Computed values

formula, space group, system, theory, remark, result, expt.
CaF2-type nickel disilicide, -, at 8 gigapascals, PBE, -, "density of states within about 0.2 eV of the Fermi level 0.292 states/eV per atom; mean Fermi velocity 6.501 10⁵ m/s; Drude plasma energy (mean over directions) 5.493 eV; resistivity times mean free path, ρλ (mean over directions) 13.02 10⁻¹⁶ Ω m²", NiSi2 (Fm-3m) at ambient pressure: plasma energy 4.6 eV (Drude fit to optical constants)
ZrMoN2, P-3m1, +0.5% biaxial strain in the (11-20) plane, PBE, -, "density of states within about 0.2 eV of the Fermi level 0.321 states/eV per atom; energy relative to the unstrained cell 0.975 meV/atom; mean in-plane stress, positive in tension 2.947 GPa", -
rubidium graphite, P6/mmm, "(0001) biaxial strain, ε = +1.5%", r2SCAN+D3(BJ), -, density of states within about 0.2 eV of the Fermi level 0.237 states/eV per atom, -
GaMo2C MAX phase, P63/mmc, -, PBEsol, -, density of states within about 0.2 eV of the Fermi level 0.551 states/eV per atom, -
Ru3Cr3P2, Pm, -, PBEsol, -, density of states within about 0.2 eV of the Fermi level 0.871 states/eV per atom, -
zirconium monosulfide, P63/mmc, -, r²SCAN, doubtful, density of states within about 0.2 eV of the Fermi level 0.350 states/eV per atom; mean Fermi velocity 4.522 10⁵ m/s, -
Ga3Li, Pm-3m, with the lattice vectors of LiAl3, LDA, -, density of states within about 0.2 eV of the Fermi level 0.329 states/eV per atom, -
L10 CuNi, -, -, PBE, doubtful, density of states within about 0.2 eV of the Fermi level 1.117 states/eV per atom, -
rock-salt LuS, Fm-3m, -, revPBE, -, density of states within about 0.2 eV of the Fermi level 0.411 states/eV per atom; mean Fermi velocity 9.505 10⁵ m/s, -
WC-type niobium nitride, -, -, PBE, -, density of states within about 0.2 eV of the Fermi level 0.116 states/eV per atom, -
Au2PbPBi, Amm2, -, PBEsol, -, density of states within about 0.2 eV of the Fermi level 0.416 states/eV per atom, -
Hf7Sr, Pmm2, -, PBEsol, -, density of states within about 0.2 eV of the Fermi level 0.863 states/eV per atom, -
TaWN2, Imm2, -, PW91, -, density of states within about 0.2 eV of the Fermi level 0.356 states/eV per atom; mean Fermi velocity 5.330 10⁵ m/s, -
Ga3Au, Amm2, -, LDA, -, density of states within about 0.2 eV of the Fermi level 0.365 states/eV per atom; mean Fermi velocity 10.28 10⁵ m/s, -
ordered Sr0.5Ca0.5CuO2, I4/mmm, "(001) biaxial strain, ε = -0.5%", PW91, -, "density of states within about 0.2 eV of the Fermi level 0.188 states/eV per atom; energy relative to the unstrained cell 0.867 meV/atom; mean in-plane stress, positive in tension -1.916 GPa", -
Co2IrTa, P4/mmm, [110]–[001] shear strain: +1.12%, LDA, -, density of states within about 0.2 eV of the Fermi level 0.877 states/eV per atom; mean Fermi velocity 2.942 10⁵ m/s, -
ordered CdSe0.5Te0.5, P4/nmm, input structure in space group P4/nmm, rev-vdW-DF2, -, density of states within about 0.2 eV of the Fermi level 0.350 states/eV per atom, -
YRu2RhSi2, Cmmm, +2.25% shear strain between [100] and [001], LDA, -, density of states within about 0.2 eV of the Fermi level 0.662 states/eV per atom, -
NiPtMn, P3m1, with the lattice vectors of MnFeNi, r²SCAN, -, density of states within about 0.2 eV of the Fermi level 1.161 states/eV per atom; mean Fermi velocity 3.598 10⁵ m/s, -
Co2Pd, Immm, -1.5% biaxial strain in the (001) plane, PBEsol, -, "density of states within about 0.2 eV of the Fermi level 1.076 states/eV per atom; mean Fermi velocity 2.899 10⁵ m/s; spin polarisation near the Fermi level -75.55 %; largest spin moment on one atom 1.740 μB; mean in-plane stress, positive in tension -5.690 GPa", -
Ge2SbGaTe5, P3m1, +0.8% biaxial strain in the (0001) plane, PBE, -, density of states within about 0.2 eV of the Fermi level 0.249 states/eV per atom, -
NiCoGeSi, Pmn21, -, PBE, -, density of states within about 0.2 eV of the Fermi level 0.393 states/eV per atom, -
Co3Ni2Cu, P-3m1, -, PW91, -, density of states within about 0.2 eV of the Fermi level 1.089 states/eV per atom; spin polarisation near the Fermi level -68.38 %; largest spin moment on one atom 1.740 μB, -
Bi2CuAg, Immm, -, SCAN, -, density of states within about 0.2 eV of the Fermi level 0.398 states/eV per atom; mean Fermi velocity 8.540 10⁵ m/s, -